Simulation summary

DFT-PBEsol predicts that a (100) slab of Al2B3N5 [C2] (slab thickness = 12.5 Å) has an electron affinity χ of 2.18 eV.

DFT (LDA) gives ordered PbS0.8Se0.2 [I4/mmm] a Hill-averaged shear modulus G_H of 33.13 GPa, a modulus of elasticity (Hill average) of 84.55 GPa, a c11 of 105.0 GPa, a c12 of 68.31 GPa, a c13 of 15.10 GPa and a c33 of 159.3 GPa.

r2SCAN+D3(BJ) predicts that a 2D slab of magnesium chloride MgCl2 [Pmma] (1 ML) has a mean nearest-neighbour distance of 2.441 Å, a thickness d from the bottommost to the topmost atom of 3.538 Å, an a-axis lattice constant of 3.586 Å and a unit cell dimension b of 6.205 Å.

PBE+D3(BJ) predicts that a 2D slab of Bi2Cl2IP [Pmn2_1] (thickness of 2 layers) has an electron affinity χ of 4.00 eV.

PBE+D3(BJ) predicts that the point defect Vac_S (q = 0) (site 3 of 6) in Mo3S6Se2W [Cm] (supercell of 24 atoms) has an average outward displacement of the defect's nearest neighbors of -0.026 Å and a maximum change in position of a host atom of 0.035 Å.

DFT-r2SCAN predicts that the yttrium oxide Y2O3 [Pccn] has a V/N of 14.7 A^3/atom. Experimentally, Y2O3 (Ia-3) has a volume of 14.87 Å³/atom (diffraction).

DFT (LDA) predicts that a neutral N vacancy in ZrN [P63/mmc] (36-atom cell) has an average DOS within approximately ±0.4 eV of the Fermi level of 0.300 states/eV per atom.

PBE+U gives the point defect P_O in rutile (O2Ti) (1 out of 16) a total magnetic moment per cell of 1 Bohr magnetons and a highest spin moment of any atom of 0.608 Bohr magnetons.